Compound & Space group & System & Theory & Remark & Calculated band gap [eV] & observed \\
\hline
ordered Sc0.5Al0.5N & P4/mmm & pressure: 3 GPa & PBEsol & - & 0.57 & - \\
MgS & P63mc & - & HSE06 & - & 4.45 & - \\
ordered Hf0.25Zr0.25Ti0.5Si & Pmmm & pressure: 20 GPa & PBEsol & - & 0.00 & - \\
HgBrI & P-4m2 & at the lattice parameters of HgClI & HSE06@PBE & - & 1.70 & unstrained HgBrI (alloy, Cmc21): band gap = 2.7 eV (approximate absorption edge from UV-vis diffuse reflectance) \\
BaCdSbF & P4/nmm & - & PBE+rVV10L & - & 0.26 & - \\
ordered In0.5Ga0.5P & P3m1 & biaxially strained by -0.8% in the (0001) plane & PW91 & - & 0.45 & unstrained In0.5Ga0.5P (phase not stated): band gap = 1.86 eV (lattice-matched to GaAs; varies with ordering) \\
hexagonal BN & - & biaxially strained by +1.2% in the (0001) plane & GW (G₀W₀@PBEsol) & - & 4.96 & unstrained BN (hexagonal, P63/mmc): band gap = 6.4 eV (approximate) \\
ordered Sn0.5Ge0.25Si0.25O2 & P2/m & - & PBE & - & 1.17 & - \\
α-BiFeO3 & - & biaxially strained by +0.75% in the (0001) plane & PBEsol & - & 0.84 & - \\
Ge3Si3N8 & R3 & +1.5% uniaxial strain along [0001] & HSE06@PBE & - & 4.43 & - \\
ordered CdS0.5Se0.5 & - & ultrathin sheet & PW91 & - & 0.25 & - \\
K2SnCl6 & Fm-3m & - & GW (G₀W₀@PBE) & - & 4.68 & - \\
ordered TiW0.5Mo0.5S4 & P3m1 & - & PBE+D3(BJ) & - & 0.00 & - \\
Cd3S2Se & P3m1 & at 3 GPa & PBE0 & - & 2.56 & - \\
RuIn3 & P42/mnm & biaxially strained by +3.6% in the (001) plane, cell otherwise fixed & r2SCAN & - & 0.39 & - \\
TaWMo2S8 & P3m1 & - & LDA (VWN) & - & 0.00 & - \\
ZnSnO3 & R-3 & on the lattice of ZnGeO3 & mBJ & - & 3.57 & unstrained ZnSnO3 (R-3): optical gap = 3.7 eV (at an unstated temperature, by optical absorption) \\
Cs2LiSbI6 & Fm-3m & biaxially strained by +1.5% in the (001) plane & HSE06@PBE & - & 2.20 & - \\
LaCeH6 & R-3m & - & LDA & - & 0.00 & - \\
Ti3CoPd2Ge3 & Amm2 & uniaxial [001] strain of +1% & r2SCAN & - & 0.00 & - \\
monoclinic WO3 & P21/c & +1.6% uniaxial strain along [001], other dimensions held & HSE06@PBE & doubtful: a control may not isolate what it is meant to, or may not be quite as described & 2.74 & WO3 (P21/c): band gap = 2.7 eV (n-type) \\
LuNbO4 & P-4m2 & pressure: 10 GPa & PBEsol & doubtful & 1.69 & - \\
Bi2Te2S & R-3m & - & HSE06 & - & 0.44 & band gap = 0.22 eV (polycrystal, from the Seebeck coefficient against temperature) \\
HfSiO4 & Cmmm & at the lattice parameters of TiSiO4 & HSE06 & - & 3.41 & unstrained HfSiO4 (amorphous): band gap = 6.0 eV \\
Na2Cu4S3 & C2/m & +1.2% biaxial strain in the (010) plane & PBEsol & - & 0.00 & - \\
InGaN2 & P3m1 & +1.2% uniaxial strain along [0001] & HSE06@PBE & - & 1.26 & In0.5Ga0.5N (alloy, wurtzite, P63mc): band gap = 1.75 eV (film, 295 K, optical absorption) \\
MoNbCN & Pm & at the lattice parameters of TaNbCN & r²SCAN+rVV10 & - & 0.00 & - \\
FeI3O9 & P63 & uniaxial [0001] strain of +0.8% & optB88-vdW & not the ground state; doubtful & 0.80 & unstrained FeI3O9 (P63): optical gap = 2.1 eV (taken as an indirect gap, at an unstated temperature, by optical absorption) \\
Ag2CO3 & P21/m & biaxially strained by +4.5% in the (100) plane & PBE & - & 0.38 & Ag2CO3 (P21/m): optical gap = 2.36 eV (from a Tauc plot for an indirect gap, at an unstated temperature, by diffuse reflectance, on a powder) \\
monoclinic HfO2 & P21/c & - & PBE & - & 4.13 & band gap = 6.0 eV (monoclinic, approximate) \\
Ta2O5 & Cmmm & - & HSE06@PBE & - & 3.94 & Ta2O5 (phase not stated): band gap = 3.9 eV \\
PdNi & Pmmn & collinear AFM, moments changing sign from one (110) plane to the next & PBE & - & 0.00 & - \\